Computed values

HfVW2 (space group Cmmm)
functional: HSE06
N(E) within ~0.2 eV of E_F: 0.769 states/eV per atom
mean magnitude of the group velocity on the Fermi surface: 4.621 10⁵ m/s

Cu₂SnSb (space group R3m, no. 160), cell parameters taken from Au₂SnSb
functional: HSE06
remark: doubtful: a control may not isolate what it is meant to, or may not be quite as described
N(E) within ~0.2 eV of E_F: 0.370 states/eV per atom
mean magnitude of the group velocity on the Fermi surface: 7.710 10⁵ m/s

Ti₂S₂SeTe (space group P3m1, no. 156)
functional: rev-vdW-DF2
N(E) within ~0.2 eV of E_F: 0.398 states/eV per atom

ScCo₄Zn (space group F4̄3m, no. 216), ε_[111] = +4.5%, uniaxial
functional: LDA
N(E) within ~0.2 eV of E_F: 1.374 states/eV per atom
spin polarisation in the vicinity of the Fermi level: -62.84 %
maximum local spin moment: 1.222 μB

Au2Cu (space group Immm), on the lattice of Au2Ag
functional: LDA
N(E) within ~0.2 eV of E_F: 0.298 states/eV per atom
mean magnitude of the group velocity on the Fermi surface: 10.53 10⁵ m/s

LuOsH₆ (space group R3̄m, no. 166)
functional: PBEsol
N(E) within ~0.2 eV of E_F: 0.372 states/eV per atom
spin polarisation in the vicinity of the Fermi level: -43.39 %

HfTiAg (space group P4/nmm, no. 129)
functional: HSE06
N(E) within ~0.2 eV of E_F: 0.330 states/eV per atom
VRH shear modulus G: 61.37 GPa
modulus of elasticity (Hill average): 156.7 GPa
C11: 213.3 GPa
C12: 48.33 GPa
C13: 94.49 GPa

CaMn2Bi2 (space group P-3m1)
functional: r²SCAN+SOC
remark: not the ground state
N(E) within ~0.2 eV of E_F: 0.356 states/eV per atom
maximum local spin moment: 4.412 μB
magnitude of the largest atomic orbital magnetic moment: 0.033 μB
measured: ordered moment 3.85 μB (for Mn, at 5 K, by neutron diffraction, on a powder)

HfSeTe (space group P3m1, no. 156), ε_[112̄0] = +2.4%, uniaxial
functional: HSE06+D3(BJ)
N(E) within ~0.2 eV of E_F: 0.140 states/eV per atom
strain energy: 3.983 meV atom⁻¹
longitudinal stress in uniaxial tension (+) or compression (−): 2.207 GPa

ditungsten carbide (space group Pnnm, no. 58)
functional: r2SCAN
N(E) within ~0.2 eV of E_F: 0.483 states/eV per atom
Drude ħω_p (rms average over x, y and z): 6.386 eV
orientation-averaged ρλ product: 7.987 10⁻¹⁶ Ω m²

La₂Ni₂Ga (space group Immm, no. 71)
functional: HISS
N(E) within ~0.2 eV of E_F: 0.480 states/eV per atom

Zr₂WS₆ (space group C2/m, no. 12)
functional: optB88-vdW
N(E) within ~0.2 eV of E_F: 0.571 states/eV per atom

V₅Os (space group Cmmm, no. 65)
functional: LDA
N(E) within ~0.2 eV of E_F: 0.985 states/eV per atom

ZrV₄W (space group F4̄3m, no. 216)
functional: r²SCAN+SOC
N(E) within ~0.2 eV of E_F: 1.396 states/eV per atom

BAl₃N₂As₂ (space group P3m1, no. 156)
functional: LDA
N(E) within ~0.2 eV of E_F: 0.299 states/eV per atom

CaRh₃Ga₂ (space group P6/mmm, no. 191)
functional: rev-vdW-DF2
remark: doubtful
N(E) within ~0.2 eV of E_F: 0.531 states/eV per atom

Co2HfSi2 (space group I4/mmm), +2.4% shear strain between [100] and [001]
functional: HSE06
N(E) within ~0.2 eV of E_F: 0.285 states/eV per atom
strain energy: 3.175 meV atom⁻¹
shear stress component: 3.284 GPa

BaPt3Ag2 (space group P6/mmm)
functional: rev-vdW-DF2
N(E) within ~0.2 eV of E_F: 0.347 states/eV per atom

KCu₄P₃ (space group R3̄m, no. 166)
functional: optB86b-vdW
N(E) within ~0.2 eV of E_F: 0.469 states/eV per atom

AuZn₅ (space group P6̄2m, no. 189), -1.5% biaxial strain parallel to (0001)
functional: LDA
N(E) within ~0.2 eV of E_F: 0.219 states/eV per atom

gallane (space group Immm, no. 71)
functional: HSE06+D3(BJ)
N(E) within ~0.2 eV of E_F: 0.056 states/eV per atom

tungsten diphosphide (space group Cmc2₁, no. 36)
functional: HSE06
N(E) within ~0.2 eV of E_F: 0.138 states/eV per atom

LaRh₂Si₂C (space group I4/mmm, no. 139), cell parameters taken from LaRh₂Si₂N
functional: PBEsol
N(E) within ~0.2 eV of E_F: 0.429 states/eV per atom

MnNi7 (space group Fm-3m), -2.25% biaxial strain in the (001) plane
functional: HSE06
remark: doubtful: the cells may be in different spin or electronic states, so their differences needn't come from the stated change
N(E) within ~0.2 eV of E_F: 0.415 states/eV per atom
spin polarisation in the vicinity of the Fermi level: -42.84 %
maximum local spin moment: 3.932 μB
strain energy: 4.196 meV atom⁻¹
avg. in-plane stress (+ = tension): -5.109 GPa